## PdYAs (Pnma, orthorhombic)
GGA-PBEsol results
formation energy: -1.25 eV/atom

## ZnNiRhZr (F$\bar{4}$3m, cubic)
LDA results
formation energy: -0.55 eV/atom

## AsSeCl (P3m1, trigonal), +1.5% isotropic strain within the (0001) plane
LDA results
energy relative to the unstrained cell: 3.215 meV/atom
mean in-plane stress, positive in tension: 1.541 GPa

## Al$_3$Ir$_2$Rh (P4/mmm, tetragonal)
r²SCAN results
formation energy: -1.08 eV/atom

## cubic perovskite TiSrO$_3$, under +2.25% shear between [110] and [001]
r²SCAN+D3(BJ)-ATM results
lowest optical phonon at the zone centre (negative if imaginary): -86.47 cm⁻¹
mean electronic relative permittivity: 5.634
long-wavelength refractive index (mean over directions): 2.374
experiment: unstrained TiSrO3 (cubic perovskite, Pm-3m): refractive index 2.38 (at 633 nm, 298 K); unstrained TiSrO3 (perovskite, Pm-3m): electronic permittivity 5.2

## NiYB$_2$ (Amm2, orthorhombic), external pressure of 6 GPa
HISS results
lowest optical phonon at the zone centre (negative if imaginary): 153.1 cm⁻¹

## Pt$_2$TaMg (P4/mmm, tetragonal)
GGA-PBEsol results
formation energy: -0.75 eV/atom

## CdGe$_2$ZnO$_4$ (Pm, monoclinic)
r²SCAN results
highest zone-centre vibration of the computed cell: 663.6 cm⁻¹

## CsClF$_6$ (R$\bar{3}$m, rhombohedral)
LDA results
shear modulus (Hill average): 7.78 GPa
Young's modulus (Hill average): 20.91 GPa
elastic constant C11: 35.70 GPa
elastic constant C12: 13.81 GPa
elastic constant C13: 17.33 GPa

## Al$_6$PAs$_5$ (P$\bar{4}$m2, tetragonal), external pressure of 2 GPa
TM results
volume: 21.7 Å³/atom

## HgCd$_5$S$_4$Te$_2$ (P3m1, trigonal)
PET-OMat-S (machine-learned potential) results
volume: 29.5 Å³/atom

## hexagonal NbSi$_2$
GGA-PBEsol results
volume: 14.4 Å³/atom
experiment: volume 14.60 Å³/atom (diffraction)

## MgHfN2 (R-3m), -0.5% uniaxial strain along [0001]
PBEsol on HSE06 bands + SOC results
electron mobility at 300 K (mean over directions): 292.0 cm²/(V s)
electron mobility at 300 K (along the stress): 279.8 cm²/(V s)
electron mobility at 300 K (across the stress, on average): 298.0 cm²/(V s)
hole mobility at 300 K (mean over directions): 80.83 cm²/(V s)
hole mobility at 300 K (along the stress): 64.97 cm²/(V s)
hole mobility at 300 K (across the stress, on average): 88.76 cm²/(V s)

## TlV$_2$ (I4/mmm, tetragonal)
optB88-vdW results
volume: 16.6 Å³/atom

## CdCs$_2$O$_2$ (I4/mmm, tetragonal)
LDA results
volume: 25.3 Å³/atom

## VGeSi (I4mm, tetragonal)
PET-OMAD-S (machine-learned potential) results
remark: without LO-TO splitting
highest zone-center phonon frequency: 339 cm-1

## TlRb$_2$I$_3$ (Immm, orthorhombic)
LDA results
formation energy: -1.44 eV/atom

## Pd$_2$Ta$_5$ (I4/mmm, tetragonal), (001) in-plane biaxial strain of +2.4%, no out-of-plane cell relaxation
HSE06 results
computed band gap: 0.00 eV

## BCl$_3$ (P6$_3$/m, hexagonal), external pressure of 4 GPa
PBEsol+D3 results
volume: 19.4 Å³/atom
experiment: BCl3 (P63/m) at ambient pressure: volume 26.21 Å³/atom (diffraction)

## SnZrFeLiO$_6$ (R3, rhombohedral)
rigid-ion Morse (force field) results
remark: not the ground state
volume: 11.2 Å³/atom

## AgZnScSe3 (Cm)
r²SCAN results
remark: without LO-TO splitting
highest zone-center phonon frequency: 296 cm-1

## Sn$_2$GeSi (P$\bar{4}$m2, tetragonal)
PET-OMAD-S (machine-learned potential) results
bulk modulus: 54 GPa

## Rb2Na2STe (P4mm), on the lattice of Cs2Na2STe
r²SCAN results
mean distance to the nearest neighbour: 3.215 Å
mean distance from the Rb site to its first shell of neighbours: 3.899 Å

## Al$_5$P$_2$AsN$_2$ (I$\bar{4}$m2, tetragonal), external pressure of 6 GPa
r²SCAN+D4 results
lowest optical phonon at the zone centre (negative if imaginary): 77.17 cm⁻¹
mean electronic relative permittivity: 7.070
long-wavelength refractive index (mean over directions): 2.659
birefringence (extraordinary less ordinary index): 0.090